Simulation summary

WMoTe4 (P-6m2), +1.5% biaxial strain in the (0001) plane by DFT-PBEsol => calculated E$_g$^dir 0.812 eV
Hf$_3$AlC (Pm$\bar{3}$m) by SevenNet-0 (machine-learned potential) => volume 18.1 Å³/atom
ordered Hf$_{0.5}$Zr$_{0.5}$Si (Cmmm) by PET-OMAD-S (machine-learned potential) => lowest zone-center optical phonon frequency (negative if imaginary) -55.05 cm-1
ZB gallium arsenide by revPBE (remark: without LO-TO splitting) => top zone-centre optical mode 251 cm-1; vs experimental value: highest zone-centre phonon = 269.1 cm⁻¹ (polycrystal, 295 K, micro-Raman)
ordered Ta$_{0.25}$Nb$_{0.75}$As$_{0.5}$Sb$_{0.5}$ (Cm) by DFT-PBEsol => E$_{form}$ -0.43 eV/atom
NbMoPt2 (Pm) by DFT-r2SCAN => DOS within ~0.2 eV of E$_F$ 0.832 states/eV per atom
anatase titanium dioxide (I4$_1$/amd), ε_[001] = +1.2%, uniaxial by DFT-PBEsol => strain-induced change in total energy 0.511 meV per atom, σ (uniaxial, tension positive) 1.285 GPa
rock-salt silver chloride, +2% equibiaxial strain in (001) by PBE+D3(BJ) => static dielectric constant ε$_0$ 13.6; vs experimental value: unstrained AgCl (Fm-3m): static permittivity = 12.3 (at 2 MHz)
SbNbC$_2$, isolated sheet, +2.4% in-plane uniaxial strain perpendicular to the shortest lattice vector, other dimensions fixed by DFT (LDA) => calculated E$_g$^dir 1.665 eV
Ba$_2$TiSnO$_6$ (Fm$\bar{3}$m), under an applied pressure of 2 GPa by rigid-ion Morse (force field) => volume 13.2 Å³/atom
ordered In$_{0.25}$Ga$_{0.75}$Se (P3m1), +2% equibiaxial strain in (0001) by PBE+D3(BJ) => a-axis length 3.913 angstrom, lattice parameter c 15.85 angstrom, density 5.057 g cm⁻³, average distance from each atom to its closest neighbor 2.532 angstrom, shortest Ga–neighbor distance in the first coordination shell 2.457 angstrom, maximum distance from Ga to its first-shell neighbors 2.617 angstrom
W$_2$MoGe$_2$Si$_4$ (C2/m) by DFT (LDA) => DOS within ~0.2 eV of E$_F$ 0.122 states/eV per atom
SnGeSe4 (P2/m) by vdW-DF-cx (remark: doubtful) => DOS within ~0.2 eV of E$_F$ 0.158 states/eV per atom
Nb3Mn2CoSi3 (Amm2) by DFT-PBE => E$_{form}$ -0.59 eV/atom
WReO$_6$, isolated sheet, under an in-plane biaxial strain of -1% by DFT-PBEsol (remark: doubtful) => average distance from each atom to its closest neighbor 1.790 angstrom, shortest O–neighbor distance in the first coordination shell 1.679 angstrom
rock-salt zinc oxide, ε_[110] = +1%, uniaxial by WC => calculated energy band gap 0.82 eV; vs experimental value: unstrained ZnO (wurtzite, P63mc): band gap = 3.37 eV (bulk)